{"compound": "ilmenite-type MgGeO3", "space_group": "R-3", "experiment": "MgGeO3 (Pbca): optical gap 5.68 eV (polycrystal, 295 K, diffuse reflectance)", "method": "DFT-HSE06", "calculated minimum direct band gap [eV]": 6.14, "calculated band gap with SOC [eV]": 6.00}
{"compound": "Pb3ZrO8", "space_group": "P2/c", "method": "DFT-HSE06", "calculated minimum direct band gap [eV]": 1.70, "crystal density [g cm⁻³]": 8.79}
{"compound": "Li2H4SeO6", "space_group": "C2/m", "method": "DFT-HSE06", "calculated minimum direct band gap [eV]": 4.96}
{"compound": "BaAl2C2", "space_group": "P-3m1", "method": "DFT-HSE06", "calculated minimum direct band gap [eV]": 0.80, "calculated band gap with SOC [eV]": 0.29}
{"compound": "GdCu8Cd3InGe3Te4Se12", "space_group": "Pm", "method": "DFT-HSE06", "calculated minimum direct band gap [eV]": 0.97}
{"compound": "ScMo4N6", "space_group": "P-31m", "method": "DFT-r2SCAN", "calculated minimum direct band gap [eV]": 0.19}
{"compound": "Ca4ZnO5", "space_group": "I4/m", "method": "DFT-HSE06", "calculated minimum direct band gap [eV]": 4.94}
{"compound": "Sr5Ge2Te2", "space_group": "Cmce", "method": "DFT-HSE06", "calculated minimum direct band gap [eV]": 1.37, "calculated band gap with SOC [eV]": 1.34}
{"compound": "HfTaO3N", "space_group": "P21", "experiment": "Ta0.5Hf0.5N0.5O1.5 (alloy, P21/c): smallest direct gap 2.66 eV (diffuse reflectance)", "method": "DFT-HSE06", "calculated minimum direct band gap [eV]": 4.27, "crystal density [g cm⁻³]": 10.49, "energy relative to competing phases [meV/atom]": 56}
{"compound": "CsNaO", "space_group": "R-3m", "method": "DFT-HSE06", "calculated minimum direct band gap [eV]": 2.88}
{"compound": "t-sodium tetrathiophosphate", "experiment": "band gap 4.05 eV (powder, UV-vis diffuse reflectance); Na3PS4 (cubic, I-43m): density 2.2 g/cm³ (approximate value)", "method": "DFT-HSE06", "calculated minimum direct band gap [eV]": 3.44, "crystal density [g cm⁻³]": 2.19, "energy relative to competing phases [meV/atom]": -44}
{"compound": "Y3NbO7", "space_group": "C2221", "method": "DFT-HSE06", "calculated minimum direct band gap [eV]": 4.66, "calculated band gap with SOC [eV]": 4.41}
{"compound": "NaLiAl3SbTe4", "space_group": "Imm2", "method": "DFT-HSE06", "calculated minimum direct band gap [eV]": 1.85, "calculated band gap with SOC [eV]": 1.68}
{"compound": "Cs2LiMgAsTe", "space_group": "P21/m", "method": "DFT-HSE06", "calculated minimum direct band gap [eV]": 2.24, "calculated band gap with SOC [eV]": 2.04}
{"compound": "RbCuHfS3", "space_group": "Cmcm", "experiment": "band gap 1.7 eV (powder, diffuse reflectance)", "method": "DFT-HSE06", "calculated minimum direct band gap [eV]": 1.67}
{"compound": "Cs2Ba2Ca3H8S2", "space_group": "I4/mmm", "method": "DFT-HSE06", "calculated minimum direct band gap [eV]": 3.53, "calculated band gap with SOC [eV]": 3.45}